Calculated properties

rhombohedral Sb [R-3m], at 1.5 GPa
functional: SevenNet-l3i5 (machine-learned potential)
mean atomic volume: 30.9 Å^3/atom
expt.: Sb (R-3m) at ambient pressure: volume = 30.21 Å³/atom (299 K, diffraction)

AlN, -2.4% biaxial strain in the (10-10) plane, other dimensions held
functional: r2SCAN+D3(BJ)
remark: without LO-TO splitting
top zone-centre optical mode: 788 cm^-1
expt.: AlN (F-43m): highest zone-centre phonon = 646 cm⁻¹ (film, infrared spectroscopic ellipsometry)

monoclinic Ti4MoAl3 [Cm]
functional: DFT (r2SCAN)
formation enthalpy: -0.28 eV/atom

orthorhombic MnFeCo3Pd3 [Pmmm]
functional: DFT (LDA)
mean atomic volume: 11.9 Å^3/atom

orthorhombic Fe2PtPd [Pmm2], spins alternating (010) planes
functional: DFT (LDA)
net magnetization: 0.15 μB/atom

MgCdCl4, sheet, -0.75% biaxial strain in its plane
functional: DFT (PBEsol)
average nearest-neighbour interatomic distance: 2.531 Å
height difference Δz between the highest and lowest atoms: 2.965 Å
minimum distance from Cl to its nearest neighbors: 2.480 Å
maximum first-shell Cl–neighbour separation r_max: 2.635 Å

rhombohedral ordered ZnS0.5Se0.5 [R3m]
functional: DFT (r2SCAN)
remark: doubtful: it includes the strain energy of another functional's geometry
formation enthalpy: -0.90 eV/atom

triclinic BiNiO3 [P-1]
functional: PBE+U
cell length a: 5.457 Å
unit-cell edge length b: 5.726 Å
unit-cell edge length c: 7.855 Å
expt.: a = 5.385, b = 5.65, c = 7.708 Å (300 K, synchrotron X-ray powder diffraction, on the paper's own axes)

orthorhombic Pt5Ni3 [Cmm2], +2% biaxial strain in the (100) plane, other dimensions held
functional: DFT (LDA)
net magnetization: 0.42 μB/atom

trigonal Zn4S2SeTe [P3m1], +4.5% uniaxial strain along [0001]
functional: DFT (PBEsol)
cell length a: 3.915 Å
unit-cell edge length c: 13.58 Å
density: 4.902 g/cm^3
average nearest-neighbour interatomic distance: 2.420 Å
minimum distance from Zn to its nearest neighbors: 2.370 Å
maximum first-shell Zn–neighbour separation r_max: 2.691 Å

monoclinic AgCrO2 [C2/m], -0.75% biaxial strain in the (010) plane
functional: SevenNet-l3i5 (machine-learned potential)
remark: doubtful
strain energy E_s: 1.141 meV per atom
mean in-plane normal stress in the tension-positive convention: -1.940 GPa

LaYO3 [P-3m1], +1% biaxial strain in the (10-10) plane
functional: DFT (r2SCAN)
strain energy E_s: 0.920 meV per atom
mean in-plane normal stress in the tension-positive convention: 0.983 GPa

tetragonal Cs2K3NaO2Te [P-4m2]
functional: MACE-MPA-0 (machine-learned potential)
mean atomic volume: 36.1 Å^3/atom

WSeTe, nanosheet, +2.25% uniaxial strain along a shortest lattice vector
functional: Stillinger-Weber (force field)
strain energy E_s: 5.333 meV per atom
uniaxial stress (tension positive): 2.215 N/m

monoclinic BaSrTi2O6 [Cm]
functional: hybrid DFT (HSE06)
theoretical E_g (direct): 3.804 eV
expt.: BaSrTi2O6 (alloy, Pm-3m): smallest direct gap = 3.96 eV (film, optical transmittance)

monoclinic Fe2Co3PtNi6 [Pm], +2% biaxial strain in the (010) plane
functional: DFT (PBEsol)
net magnetization: 1.20 μB/atom

tetragonal Ti2TaRu3 [P4/mmm]
functional: WC
remark: doubtful
electronic density of states near the Fermi level (within about 0.2 eV): 0.530 states/eV per atom

tetragonal ordered Rb0.5K0.5Cl [P4/mmm], +1.5% uniaxial strain along [100]
functional: DFT (r2SCAN)
remark: without LO-TO splitting
top zone-centre optical mode: 149 cm^-1

tetragonal Pb2ZrTiO6 [I4mm], -2.4% biaxial strain in the (001) plane, other dimensions held
functional: DFT (PBEsol)
hole effective mass (harmonic mean over directions): 0.448 m₀
strain energy E_s: 18.97 meV per atom
mean in-plane normal stress in the tension-positive convention: -9.633 GPa

Li2Ca4ZnCd [R-3m], +1.5% biaxial strain in the (0001) plane
functional: DFT (PBEsol)
strain perpendicular to the (0001) plane: -0.891 %

hexagonal CaZn5 [P6/mmm]
functional: DFT (PBEsol)
mean atomic volume: 16.7 Å^3/atom

SnReS4 [P3m1]
functional: rev-vdW-DF2
electronic density of states near the Fermi level (within about 0.2 eV): 0.432 states/eV per atom
spin polarization around the Fermi energy: 71.19 %
maximum local spin moment: 0.772 μB

NiAs-type SnCu, -1.5% uniaxial strain along [0001]
functional: DFT (LDA)
mean atomic volume: 17.6 Å^3/atom
expt.: unstrained SnCu (P63/mmc): volume = 19.33 Å³/atom (diffraction)

trigonal HfWCN [P3m1]
functional: PW91
remark: doubtful: it includes the strain energy of another functional's geometry
formation enthalpy: -0.61 eV/atom